Calculated properties

Crystal	Symmetry	Method	Average volume per atom [Å^3/atom]	lab value
TlSe-type thallium monosulfide	-	PBE+D3	25.9	volume = 25.76 Å³/atom (diffraction)
parawollastonite-type cadmium metasilicate	-	BLYP	13.6	volume = 12.62 Å³/atom (293 K, diffraction)
KNb3O8	Cmcm	LAK	15.2	volume = 14.91 Å³/atom (diffraction)
Ag<sub>2</sub>Sc	I4/mmm, #139	r2SCANh	18.5	-